Calculated properties

## HfMoTiN₃ (space group Imm2)
PET-MAD-S 1.6 (machine-learned potential) results
average volume per atom: 10.5 Å3/atom

## strontium bromide iodide (SrIBr) (space group P4/nmm)
HSE06+D3(BJ) results
calculated lowest direct bandgap: 4.251 eV
expt.: SrIBr (Pnma): optical gap 5.7 eV (78 K)